Simulation summary

Formula & Space group & System & Functional & Remark & Result & experimental value \\
\hline
Sn$_{3}$Ge$_{2}$SiN$_{8}$ & Pm, #6 & +1% (001) biaxial strain & r²SCAN & - & theoretical electronic band gap 1.4 eV & - \\
Ga$_{3}$AlP$_{3}$As & Cm, #8 & -1.5% (010) biaxial strain & GLLB-SC & - & m$_{e}$* 0.39 mₑ & - \\
trigonal YBiGaN₃ & #156 & - & PET-OMAD-S (machine-learned potential) & without LO-TO splitting & highest phonon wavenumber at q = 0 (without LO–TO splitting) 569 cm-1 & - \\
Li$_{2}$Ag$_{4}$PtNi & R-3m, #166 & - & PET-OMat-S (machine-learned potential) & without LO-TO splitting & highest phonon wavenumber at q = 0 (without LO–TO splitting) 332 cm-1 & - \\
Sr$_{2}$CaTi$_{3}$O$_{9}$ & P4/mmm, #123 & at a pressure of 1.5 GPa & PET-MAD-S 1.6 (machine-learned potential) & - & atomic volume 12 Å³ per atom & - \\
ZrW$_{2}$S$_{6}$ & P-3m1, #164 & - & LDA & - & D(E) averaged from about 0.2 eV below to about 0.2 eV above E$_{F}$ 0.338 states/eV per atom & - \\
Nb$_{2}$TaN$_{3}$ & P-6m2, #187 & in the unit cell of Nb$_{2}$VN$_{3}$ & r²SCAN & - & D(E) averaged from about 0.4 eV below to about 0.4 eV above E$_{F}$ 0.102 states/eV per atom & - \\
HfZr$_{2}$GeO$_{8}$ & P-4m2, #115 & - & GGA-PBE & - & volumetric mass density 6.925 g/cm^3; nearest-neighbor distance averaged over all atoms 2.017 Å; lattice parameter a 3.546 Å; c-axis length 10.71 Å; avg. NN distance at the Ge site (8 neighbors) 2.217 Å & - \\
ZrTa$_{3}$C$_{4}$ & C2/m, #12 & - & r²SCAN & - & distance from carbon to the closest atom in its first coordination shell 2.216 Å; d$_{max}$ from C to its first coordination shell 2.319 Å & - \\
SnGe$_{2}$SiO$_{8}$ & Cmm2, #35 & - & r2SCAN+rVV10 & - & atomic volume 10 Å³ per atom & - \\
HgZn$_{2}$Sn & F-43m, #216 & at a pressure of 4 GPa & r2SCAN+D3(BJ) & doubtful & D(E) averaged from about 0.2 eV below to about 0.2 eV above E$_{F}$ 0.332 states/eV per atom & - \\
defect chalcopyrite ZnIn$_{2}$Se$_{4}$ & - & - & PBE0@PBE & - & theoretical minimum direct band gap 2.384 eV & smallest direct gap 1.82 eV (thiogallate, 300 K, optical) \\
Ge$_{4}$SnC$_{3}$ & P3m1, #156 & - & GGA-PBE & - & atomic volume 16 Å³ per atom & - \\
Cd2SeTe & P3m1 & +2.4% biaxial strain in the (0001) plane, other dimensions held & HSE06@PBE & - & theoretical electronic band gap 0.8 eV & - \\
Ba$_{3}$CaAs$_{2}$O & P4/mmm, #123 & - & MACE-MPA-0 (machine-learned potential) & - & formation enthalpy -1.3 eV/atom & - \\
MgCdSe$_{2}$ & R3m, #160 & - & r²SCAN & without LO-TO splitting & highest phonon wavenumber at q = 0 (without LO–TO splitting) 281 cm-1 & - \\
Ba$_{2}$FeNbO$_{6}$ & P4/mmm, #123 & - & AM05+U & not the ground state & D(E) averaged from about 0.2 eV below to about 0.2 eV above E$_{F}$ 0.042 states/eV per atom; spin polarisation near the Fermi level 46.72 %; maximum atom-resolved spin moment 4.257 Bohr magnetons & - \\
B11 TiAg & - & at a pressure of 1.5 GPa & GGA-PBEsol & - & lattice parameter a 2.860 Å; c-axis length 8.009 Å; volumetric mass density 7.893 g/cm^3; nearest-neighbor distance averaged over all atoms 2.809 Å; distance from titanium to the closest atom in its first coordination shell 2.757 Å; d$_{max}$ from Ti to its first coordination shell 2.881 Å & TiAg (tP4, P4/nmm) at ambient pressure: a = 4.11 Å \\
Sr4In2PN & Amm2 & - & GGA-PBE & - & atomic volume 31 Å³ per atom & - \\
Sr2PbO4-type Cd$_{2}$SnO$_{4}$ & - & - & PBE+D3(BJ) & doubtful: it includes the strain energy of another functional's geometry & energy difference ΔE with respect to the Imma phase -25.74 meV per atom & - \\
SrHf$_{5}$ & P2/m, #10 & uniaxial strain ∥ [010]: +2.25%, transverse dimensions constant & r²SCAN & - & nearest-neighbor distance averaged over all atoms 3.067 Å; distance from strontium to the closest atom in its first coordination shell 3.247 Å; d$_{max}$ from Sr to its first coordination shell 3.656 Å & - \\
Ge$_{3}$Si$_{3}$N$_{8}$ & R3, #146 & -1.6% (10-10) biaxial strain & GGA-PBEsol & - & c-axis length 5.666 Å; volumetric mass density 4.804 g/cm^3; nearest-neighbor distance averaged over all atoms 1.756 Å; distance from silicon to the closest atom in its first coordination shell 1.722 Å; d$_{max}$ from Si to its first coordination shell 1.785 Å; (10-10) out-of-plane strain 1.166 % & - \\
Hf$_{2}$SiN$_{4}$ & I-42d, #122 & - & PET-MAD-S 1.6 (machine-learned potential) & - & bulk modulus B$_{0}$ 195 GPa & - \\
WMoTe$_{4}$ & P-6m2, #187 & - & rev-vdW-DF2 & - & lattice parameter a 3.535 Å; c-axis length 14.09 Å; volumetric mass density 8.606 g/cm^3; nearest-neighbor distance averaged over all atoms 2.734 Å & - \\
Sr$_{2}$Pd$_{2}$In & C2/c, #15 & - & rev-vdW-DF2 & doubtful: it includes the strain energy of another functional's geometry & formation enthalpy -0.6 eV/atom & - \\
cubic GeTe & - & - & GGA-PBEsol & - & atomic volume 26 Å³ per atom & volume 27.27 Å³/atom (diffraction) \\
PbSiGe$_{2}$ & P3m1, #156 & +0.8% (0001) biaxial strain & GGA-PBEsol & - & atomic volume 27 Å³ per atom & - \\
ZnHgBr4 & - & sheet, +2.4% biaxial strain in its plane & LDA & - & hole effective mass (harmonic mean over directions) 0.850 mₑ & - \\
BN & P63/mmc & +0.5% biaxial strain in the (0001) plane & rVV10 & - & atomic volume 9 Å³ per atom & unstrained BN (P63/mmc): volume 9.04 Å³/atom (diffraction) \\
GeSiO$_{4}$ & P321, #150 & -0.8% (0001) biaxial strain & GGA-PBE & - & theoretical minimum direct band gap 3.566 eV & - \\
GaAlN$_{2}$ & P3m1, #156 & ordered, space group P3m1, 12% unlike pairs & GGA-PBE & - & volumetric mass density 4.625 g/cm^3; nearest-neighbor distance averaged over all atoms 1.926 Å; lattice parameter a 3.173 Å; c-axis length 20.54 Å & - \\
GeSi$_{9}$ & I-4, #82 & - & PET-OMat-S (machine-learned potential) & - & bulk modulus B$_{0}$ 84 GPa & - \\